| Crystal | Space group | Case | Method | Remark | Result | lab value |
|---|---|---|---|---|---|---|
| cubic ordered Ge0.125Si0.875 | P-43m, #215 | +1.2% axial strain in the [111] direction | r2SCAN | - | computed energy band gap 0.6 eV | - |
| AcCuSeO6 | P312 | - | mBEEF | - | total magnetic moment per atom 0.2 μ_B/atom | - |
| monoclinic Ca3In6BiSb2 | C2/m, #12 | - | r2SCAN | - | cell volume per atom 27 Å³ per atom | - |
| trigonal Sr3Ti2SnO9 | P-3m1, #164 | - | r2SCAN+rVV10 | - | cell volume per atom 12 Å³ per atom | - |
| tetragonal Ba2CrO4 | I4/mmm, #139 | - | PBEsol | - | cell volume per atom 14 Å³ per atom | Ba2CrO4 (Pna21): volume = 16.76 Å³/atom (diffraction) |
| trigonal Li2SrPbSb2 | P-3m1, #164 | - | TASK | - | computed energy band gap 1.3 eV | - |
| rhombohedral ScYO3 | R-3, #148 | using the ScInO3 cell parameters | PBEsol0 | - | computed minimum direct energy gap 7.176 eV | - |
| tetragonal IrAu3 | I4/mmm, #139 | - | LDA+SOC | doubtful: it includes the strain energy of another functional's geometry | formation energy 0.3 eV per atom | - |
| cubic ZrNbF6 | Fm-3m, #225 | - | SevenNet-l3i5 (machine-learned potential) | without LO-TO splitting | ω_max(Γ) 512 1/cm | - |
| orthorhombic NiTe2 | Pnnm, #58 | - | HSE06 | - | D(E) averaged from about 0.2 eV below to about 0.2 eV above EF 0.398 states/eV per atom | - |
| monoclinic Mo2SSeTe2 | Pm, #6 | using the Ti2SSeTe2 cell parameters | HSE06 | - | computed energy band gap 0.0 eV | - |
| Sc3PdNi2 | P4/mmm | - | PBEsol | - | D(E) averaged from about 0.2 eV below to about 0.2 eV above EF 0.607 states/eV per atom; GH 44.10 GPa; aggregate Young's modulus Y (VRH) 118.0 GPa; elastic constant C11 168.6 GPa; elastic constant C12 91.00 GPa; elastic constant C13 100.7 GPa | - |
| cubic Pt4AlGa3Ge4 | P-43m, #215 | +2% uniaxial deformation along [001], cell otherwise fixed | PBEsol | - | lowest q = 0 optical phonon frequency ν_opt (minus sign if imaginary) 80.32 1/cm | - |
| YSc5WO12 | P1 | +1% biaxial strain in the (001) plane | r2SCAN+SOC | - | computed minimum direct energy gap 3.589 eV | - |
| trigonal ordered Hg0.375Zn0.625S | P3m1, #156 | - | PBEsol | - | elastic constant C13 48.31 GPa; elastic constant C33 131.3 GPa; elastic constant C44 22.16 GPa; Voigt-Reuss-Hill Poisson ratio ν_VRH 0.339; polycrystalline longitudinal sound velocity 4.219 km/s; transverse sound velocity vt of the polycrystalline aggregate 2.083 km/s | - |
| trigonal HgZnSSe | P3m1, #156 | +1% (0001) biaxial strain | HSE06 | - | computed energy band gap 0.8 eV | - |
| tetragonal EuRhSi | P4/nmm, #129 | - | r2SCAN | - | transverse sound velocity vt of the polycrystalline aggregate 2.429 km/s; elastic Debye temperature θD 291.0 K | - |
| Si6GeCSn4 | C2 | - | PBEsol | - | cell volume per atom 22 Å³ per atom | - |
| trigonal BaMgPd2Zn2 | P-3m1, #164 | +0.5% (11-20) biaxial strain | PBEsol | without LO-TO splitting | ω_max(Γ) 243 1/cm | - |
| tetragonal CuIn2PSe2 | I-4m2, #119 | - | r2SCAN | - | lowest q = 0 optical phonon frequency ν_opt (minus sign if imaginary) 51.46 1/cm; direction-averaged lattice contribution to the thermal conductivity at 300 K 9.493 W/(m K); lattice thermal conductivity κ⊥ (normal to c) at 300 K 10.26 W/(m K); average lattice thermal conductivity of the isotopically pure crystal at 300 K 9.549 W/(m K) | - |
| tetragonal Ag2ZnCl4 | I-4, #82 | - | PBEsol | - | cell volume per atom 25 Å³ per atom | - |
| InSbSSe2 | P3m1 | - | r2SCAN+D3(BJ) | - | cell volume per atom 25 Å³ per atom | - |
| rhombohedral Bi4S3 | R-3m, #166 | using the Bi4Se3 cell parameters | HISS+SOC | - | computed energy band gap 0.0 eV | - |
| monoclinic VSeBr | P21/m, #11 | - | r2SCAN+D3(BJ)+SOC | - | total magnetic moment per atom 0.7 μ_B/atom | - |
| CsSnI3 | I4/mcm | - | PBEsol0 | - | cell volume per atom 45 Å³ per atom | CsSnI3 (Pnma): volume = 43.59 Å³/atom (300 K, diffraction) |
| BaSrAsI | R3m | -0.8% biaxial strain in the (11-20) plane | HSE06 | - | computed energy band gap 2.0 eV | - |
| tetragonal CuSiP2 | P-4m2, #115 | - | LDA | - | cell volume per atom 17 Å³ per atom | - |
| rhombohedral Na2TlPBr6 | R-3, #148 | - | MACE-MPA-0 (machine-learned potential) | - | GH 6.03 GPa; aggregate Young's modulus Y (VRH) 15.26 GPa; elastic constant C11 23.96 GPa; elastic constant C12 8.06 GPa; elastic constant C13 5.45 GPa; elastic constant C33 14.89 GPa | - |
| orthorhombic Al2Se2Te | Immm, #71 | - | HSE06 | without LO-TO splitting | ω_max(Γ) 338 1/cm | - |
| tetragonal WPt2Cu | P4/mmm, #123 | - | LDA | - | elastic Debye temperature θD 356.8 K | - |
| tetragonal In2SbSe | P4/mmm, #123 | - | PBEsol | - | cell volume per atom 26 Å³ per atom | - |
| trigonal Cs2KAt3 | P-3m1, #164 | - | PBEsol | - | elastic Debye temperature θD 83.69 K | - |